At the SCAN level, HfTiSO in P3m1 shows an average volume per atom of 13 A^3/atom.
According to PBE+D3(BJ), 8H-zinc sulfide (input structure: variant 1 in space group P63mc) has an average volume per atom of 20 A^3/atom. Measurements on it find a volume of 19.71 Å³/atom (8-layer polytype, diffraction).
According to GGA-PBEsol, rutile magnesium fluoride ([100] axis strained uniaxially by -4.5%) has an average volume per atom of 11 A^3/atom. Experiment gives unstrained MgF2 (P42/mnm) a volume of 10.73 Å³/atom (diffraction).
At the GGA-PBE level, ordered Sn0.5Ge0.5 in Pmma shows a lowest ω_opt(Γ) (< 0 if imaginary) of 48.61 cm-1.
According to GGA-PBE, Ba2OCl2 in Cmmm has a density ρ of 4.117 g/cc, a mean nearest-neighbour distance of 2.880 Å, an a of 5.259 Å, a unit-cell parameter b of 14.97 Å, a unit-cell edge length c of 3.705 Å and an average distance from the Cl site to its 12 nearest neighbors of 3.515 Å.
At the LAK level, WNiSi4 in R-3m (P = 2.5 GPa) (remark: doubtful) shows a DOS within ~0.2 eV of EF of 0.129 states/eV per atom.
At the PET-OMat-S (machine-learned potential) level, RuNi2Cu in P-6m2 shows a formation energy per atom of 0.1 eV atom⁻¹.
According to GGA-PBEsol, In3P2As in P3m1 (-1.5% biaxial strain in the (0001) plane) has a theoretical electronic band gap of 0.2 eV.
According to GGA-PBE, ordered Sc0.125In0.875N in C2/m ([001] axis strained uniaxially by -2%) has an a of 21.77 Å, a unit-cell parameter b of 3.340 Å, a unit-cell edge length c of 5.624 Å, a density ρ of 7.829 g/cc, a mean nearest-neighbour distance of 2.305 Å and a minimum distance from N to its nearest neighbors of 2.290 Å.
At the Stillinger-Weber (force field) level, ordered CdS0.25Se0.25Te0.5 in R3m (biaxially strained by +3% in the (0001) plane) shows an elastic strain energy of 15.54 meV per atom and a mean biaxial stress (tension positive) of 2.713 GPa.
At the DFT-LDA level, PbZnSe2 in R-3m shows a lowest ω_opt(Γ) (< 0 if imaginary) of 17.92 cm-1.
According to PET-OMat-S (machine-learned potential), a free-standing 2D crystal of vanadium diselenide has a lowest ω_opt(Γ) (< 0 if imaginary) of 120.3 cm-1.
According to MACE-MPA-0 (machine-learned potential), Zr5Mn5Si6 in P31m has a Voigt–Reuss–Hill shear modulus of 55.70 GPa, an isotropic Young's modulus in the Voigt–Reuss–Hill (VRH) scheme of 141.2 GPa, an elastic modulus C11 of 175.8 GPa, an elastic modulus C12 of 58.43 GPa, an elastic modulus C13 of 70.57 GPa and an elastic modulus C33 of 159.1 GPa.
According to PET-OMAD-S (machine-learned potential), cubic germanium telluride in Fm-3m has an average volume per atom of 26 A^3/atom. Measurements on it find a volume of 27.16 Å³/atom (diffraction).
According to PBE+D3(BJ)-ATM, vanadium monosulfide in Cmcm (same cell size and shape as VSe) has a max. atomic spin moment ms of 2.127 μB.
At the SCAN level, bcc indium shows an average volume per atom of 27 A^3/atom. Experimentally, In (I4/mmm) has a volume of 26.14 Å³/atom (diffraction).